* AgCo(11-20) slab (R-3m, rhombohedral), 9.5 Å thick: DFT-PBEsol magnetic moment 0.89 μB per atom
* B2 AlRu (Pm-3m, cubic): WC computed band gap 0.00 eV [measured: band gap 0 eV (metallic, no gap)]
* Pt3Ti (Cmmm, orthorhombic), neutral platinum monovacancy (site 2 of 2), biaxially strained by -0.5% in the (110) plane, supercell of 32 atoms, platinum-rich: revPBE (remark: doubtful: it includes the strain energy of another functional's geometry) defect formation energy 1.53 eV
* epsilon-FeSi(001) slab (P213, cubic), 4.4 Å thick: DFT-r2SCAN magnetic moment 1.08 μB per atom